Q: What does DFT-LDA give for a sheet of MoReS4 in Cm (2 layers)?
A: The vacuum work function is 4.68 eV.

In the lab, SiO2 (P3221) shows a volume of 13.03 Å³/atom (diffraction).
Q: What does DFT (PBEsol) give for β-cristobalite SiO2 in I-42d?
A: The cell volume per atom is 15.2 A^3/atom.

Task: estimate the optB88-vdW result for a (001)-oriented surface of rocksalt HfN (t_film = 20.4 Å) (remark: doubtful: it includes the strain energy of another functional's geometry).
Answer: γ_surf 1.84 J/m²

When bulk Ge2SSe (alloy, Pnma) is measured, the smallest direct gap is 1.38 eV (polarised absorption and photoreflectance).
Q: What does GLLB-SC give for a two-dimensional (2D) nanosheet of orthorhombic Ge₂SSe in Pmc2₁, #26 (2-layer stack)?
A: The calculated minimum direct band gap is 2.094 eV.

Q: What does vdW-DF2 give for a (001)-oriented surface of monoclinic CoNiAl₂ in P2₁, #4 (t_film = 13.7 Å)?
A: The DOS within ~0.2 eV of EF is 0.666 states/eV per atom.

Experiment gives bulk CuNbO3 (phase not stated) a band gap of 2.0 eV (approximate).
Task: estimate the HSE06 hybrid DFT result for a (100)-oriented surface of monoclinic CuNbO₃ in C2/m, #12 (t_film = 10.2 Å).
Answer: calculated band-gap energy 2.55 eV

Q: What does DFT (PBEsol) give for a (112̄0)-oriented surface of trigonal CrCdSTe in P3m1, #156 (t_film = 3.8 Å)?
A: The largest on-site spin moment is 3.309 μ_B.

Q: What does DFT (PBEsol) give for an As_Al⁰ center (next to 2 As and 2 P) in orthorhombic Al₃P₂As in C222, #21 (24-atom supercell, referenced to the pure elements)?
A: The E_f is 2.38 eV.

Q: What does r2SCAN+SOC give for a (010)-oriented surface of orthorhombic TiWAl₄ in Amm2, #38 (t_film = 3.9 Å)?
A: The vacuum work function is 4.31 eV.

In experiments on In3AlP4 (alloy, P63mc), the band gap is 2.05 eV (nanostructure, 300 K, cathodoluminescence).
Q: What does HSE06@PBE give for a (112̄0)-oriented surface of trigonal In₃AlP₄ in P3m1, #156 (t_film = 10.2 Å)?
A: The calculated band-gap energy is 2.17 eV.

Task: estimate the PET-MAD-S 1.6 (machine-learned potential) result for NbMoN2 in P-6m2.
Answer: minimum optical phonon frequency ω_min at the Γ point (imaginary modes negative) 105.6 cm⁻¹

Q: What does DFT (PBE) give for tetragonal Nb₂WCrN₂ in P4mm, #99?
A: The lattice constant a is 3.065 angstrom and the lattice parameter c is 7.606 angstrom.